* CuGaW2O8 [P2], +0.75% biaxial strain in the (100) plane: CHGNet 0.3.0 (machine-learned potential) elastic strain energy 0.702 meV per atom, ⟨σ∥⟩ (tension positive) 1.306 GPa
* orthorhombic HfNbTi2O8 [Pmmm, No. 47]: PBE heat of formation -3.0 eV/atom
* rhombohedral aluminium selenide [R3, No. 146], +1.5% biaxial strain in the (0001) plane: r2SCAN harmonic mean of the directional hole effective masses 1.393 m_e, elastic strain energy 3.427 meV per atom, ⟨σ∥⟩ (tension positive) 1.438 GPa
* monoclinic Ge3Sn [P21/m, No. 11], +0.8% biaxial strain in the (001) plane: PET-OMAD-S (machine-learned potential) V/N 26 A^3/atom
* rhombohedral SnSi4Ge5 [R3m, No. 160], -0.5% biaxial strain in the (10-10) plane: PBEsol unit-cell edge length c 48.85 Å, theoretical density 4.403 g cm⁻³, mean distance to the closest neighbouring atom 2.407 Å, shortest bond length from Sn to its first coordination sphere 2.537 Å, distance from tin to the furthest atom in its first coordination sphere 2.624 Å, (10-10) out-of-plane strain 0.314 %
* orthorhombic BaPbHf2O6 [Pmm2, No. 25], +1.6% uniaxial strain along [001]: SCAN theoretical energy band gap 4.1 eV
* InGe2SbS5, sheet: PBE (remark: doubtful) E_vac − E_CBM 4.7 eV
* Sr4GeBr4 [P-43m]: PBEsol V/N 40 A^3/atom
* Rb2KCrF6 [Fm-3m]: revPBE V/N 19 A^3/atom; vs lab value: volume 17.14 Å³/atom (diffraction)
* hexagonal WMoSe4 [P-6m2, No. 187], -0.8% biaxial strain in the (0001) plane: PBE0@PBE theoretical energy band gap 1.9 eV; vs lab value: Mo0.5W0.5Se2 (monolayer, P63/mmc): optical gap 1.57 eV (monolayer, 300 K, photoluminescence)
* ReWS2Se2, sheet, on the lattice of NbWS2Se2: PBEsol density of states N(E) averaged over approximately EF ± 0.2 eV 0.514 states/eV per atom, degree of spin polarisation around EF 5.39 %, largest single-site spin moment (m_max) 0.129 μ_B
* Sm3Co2Sn7 [Cmmm]: PBE unit-cell edge length a 4.585 Å, lattice parameter b 27.39 Å, unit-cell edge length c 4.563 Å
* 51R-SiC [R3m], +1% biaxial strain in the (0001) plane: r2SCAN unit-cell edge length a 3.108 Å, unit-cell edge length c 128.2 Å, theoretical density 3.166 g cm⁻³, mean distance to the closest neighbouring atom 1.892 Å, shortest bond length from C to its first coordination sphere 1.889 Å, distance from carbon to the furthest atom in its first coordination sphere 1.901 Å; vs lab value: unstrained SiC (51R, R3m): a = 3.08, c = 129 Å, density 3.218 g/cm³ (300 K)
* monoclinic Sn2OF2 [C2/m, No. 12], -1.6% biaxial strain in the (100) plane: HSE06 theoretical lowest direct bandgap 3.317 eV
* tetragonal K3NaCu4Mo4N8 [I-4m2, No. 119], at 4.5 GPa: PBE unit-cell edge length a 7.211 Å, unit-cell edge length c 11.92 Å, theoretical density 4.770 g cm⁻³, mean distance to the closest neighbouring atom 2.137 Å, shortest bond length from N to its first coordination sphere 1.964 Å, distance from nitrogen to the furthest atom in its first coordination sphere 2.116 Å
* Hf2TiNb2N5 [R3m]: PET-OMat-S (machine-learned potential) (remark: without LO-TO splitting) highest optical phonon frequency at Γ 541 cm-1
* trigonal Cd2AsCl [P3m1, No. 156]: PBE+D3(BJ) bulk modulus B0 31 GPa
* β-Fe2PO5 [I41/amd, No. 141], +2% biaxial strain in the (001) plane: PBEsol (remark: doubtful) elastic strain energy 7.879 meV per atom
* KCo2In9 [P6/mmm]: PET-MAD-S 1.6 (machine-learned potential) (remark: without LO-TO splitting) highest optical phonon frequency at Γ 263 cm-1
* monoclinic Mg2HgIn2Pb [Pm, No. 6]: MACE-MPA-0 (machine-learned potential) polycrystalline shear modulus in the Voigt-Reuss-Hill approximation 5.51 GPa, Young's modulus (Voigt–Reuss–Hill average) 15.70 GPa, ν_VRH 0.426, longitudinal sound velocity vl (polycrystalline) 2.394 km/s, transverse sound velocity vt of the polycrystalline aggregate 0.859 km/s, Debye temperature (elastic) 98.76 K
* ZrO2 [P42/nmc], +2.4% uniaxial strain along [001]: rigid-ion Morse (force field) (remark: doubtful: this method may have relaxed the cell to another structure than the given one; without LO-TO splitting) highest optical phonon frequency at Γ 719 cm-1; vs lab value: unstrained ZrO2 (tetragonal, P42/nmc): highest zone-centre phonon 648 cm⁻¹ (powder, Raman spectroscopy)
* cubic Ni2ZnPb [Fm-3m, No. 225], on the lattice of Ni2ZnGe: PBEsol mean distance to the closest neighbouring atom 2.480 Å, mean distance between the lead site and the 8 closest atoms 2.480 Å
* SiO2 [P6222], -0.75% biaxial strain in the (10-10) plane: Tersoff (force field) V/N 14 A^3/atom; vs lab value: unstrained SiO2 (P6222): volume 13.23 Å³/atom (diffraction)
* tetragonal LaAuSb2 [P4/nmm, No. 129]: PBEsol heat of formation -0.8 eV/atom
* WC-type niobium mononitride, -4.5% biaxial strain in the (0001) plane: PET-MAD-S 1.6 (machine-learned potential) V/N 10 A^3/atom; vs lab value: unstrained NbN (P-6m2): volume 10.44 Å³/atom (diffraction)
* orthorhombic GeZrO4 [Cmmm, No. 65]: SevenNet-l3i5 (machine-learned potential) heat of formation -2.4 eV/atom
* orthorhombic InGa2As3 [Imm2, No. 44], at 1 GPa: GFN1-xTB (tight binding) V/N 24 A^3/atom
* trigonal In2B5AlN8 [P3m1, No. 156]: PW91 (remark: doubtful: it includes the strain energy of another functional's geometry) heat of formation -0.3 eV/atom
* Ba2BiSbO6 [Fm-3m], +2.4% biaxial strain in the (001) plane: PBEsol+D3 theoretical lowest direct bandgap 2.401 eV
* CdZn2Te3 [P3m1], +2% uniaxial strain along [1-100], other dimensions held: PBE average electron effective mass 0.06 m_e
* Ga3P2As [P3m1], +1.6% biaxial strain in the (0001) plane: PBEsol average electron effective mass 0.18 m_e
* cubic Pr6Ni6P17 [I-43m, No. 217]: PBE V/N 18 A^3/atom